First-principles data

With DFT-r2SCAN, we obtain for RbGeH (P21/m) a B0 of 17 GPa. Calculations on W2Cr (Cmcm) with DFT-r2SCAN yield a B0 of 302 GPa. Measurements on AlCu2Mn (Fm-3m) find a bulk modulus of 109.9 GPa (300 K, from the elastic constants measured by Michelutti et al.). With DFT-r2SCAN, we obtain for L21 AlCu₂Mn a B0 of 131 GPa. Calculations on AlLiOY₂ (P4/mmm, #123) with DFT-r2SCAN yield a B0 of 79 GPa. With r2SCAN+U, we obtain for MnO₅Se₂ (C2/c, #15) a B0 of 44 GPa. In experiments on BiO4P (monazite-type monoclinic (phase II), P21/c), the bulk modulus is 101 GPa (300 K, high-pressure powder XRD). With DFT-r2SCAN, we obtain for high-temperature monoclinic BiO₄P a B0 of 62 GPa. Calculations on MgO₄TiV (Imma, #74) with r2SCAN+U yield a B0 of 180 GPa. With r2SCAN+rVV10, we obtain for CdPb₃Se₄ (R-3m, #166) a B0 of 59 GPa. Calculations on Y3Ni4As4 (Immm) with DFT-r2SCAN yield a B0 of 122 GPa. With DFT-r2SCAN, we obtain for MnRhSi (Pnma) a B0 of 155 GPa. With DFT-r2SCAN, we obtain for MgO₄Zn₃ (Cm, #8) a B0 of 143 GPa. Experiment gives HgO4W (C2/c) a bulk modulus of 72.7 GPa (powder, high-pressure X-ray diffraction to 16 GPa). Calculations on HgO₄W (C2/c, #15) with DFT-r2SCAN yield a B0 of 80 GPa. With r2SCAN+rVV10, we obtain for Rb2TeS4 (C2/m) a B0 of 22 GPa. With DFT-r2SCAN, we obtain for B₂BeNa₂O₅ (C2/c, #15) a B0 of 64 GPa. Calculations on Ga₃Hf₅ (I4/mcm, #140) with DFT-r2SCAN yield a B0 of 125 GPa. Calculations on Mn₃Ni (P6₃/mmc, #194) with DFT-r2SCAN yield a B0 of 114 GPa. Calculations on AgIn₃P₂Te₂ (P-4m2, #115) with r2SCAN+rVV10 yield a B0 of 56 GPa. Calculations on LiNi2GaO4 (Cmmm) with r2SCAN+U yield a B0 of 179 GPa. With r2SCAN+rVV10, we obtain for orthorhombic F₆Te a B0 of 14 GPa. With r2SCAN+rVV10, we obtain for Ba₃S₇Zr₂ (I4/mmm, #139) a B0 of 67 GPa. With DFT-r2SCAN, we obtain for AlB₄Cr₃ (Pmmm, #47) a B0 of 223 GPa. Calculations on La₂NiO₆Zn (R-3, #148) with r2SCAN+U yield a B0 of 175 GPa. When CaTe (Fm-3m) is measured, the bulk modulus is 42 GPa (NaCl type, mean cation polyhedral modulus, equals crystal's by symmetry). With DFT-r2SCAN, we obtain for rock salt CaTe a B0 of 40 GPa. Calculations on Ca₂Li₄MgN₆Si₂ (C2/m, #12) with DFT-r2SCAN yield a B0 of 109 GPa. Calculations on Ba3Al2P4 (Pnma) with DFT-r2SCAN yield a B0 of 45 GPa. With DFT-r2SCAN, we obtain for IrGa2 (Cmcm) a B0 of 180 GPa. Calculations on Ca₃Cu₄Ge₄ (Immm, #71) with DFT-r2SCAN yield a B0 of 79 GPa. With DFT-r2SCAN, we obtain for O₈Si₂V₃ (P2₁/c, #14) a B0 of 138 GPa. Calculations on KSr4(BO3)3 (Ama2) with DFT-r2SCAN yield a B0 of 84 GPa. With DFT-PBEsol, we obtain for CaOY₂ (R-3m, #166) a B0 of 52 GPa. With r2SCAN+U, we obtain for CdO₃V (Pnma, #62) a B0 of 94 GPa. Calculations on FeKNa₂O₃ (Pnma, #62) with r2SCAN+U yield a B0 of 61 GPa.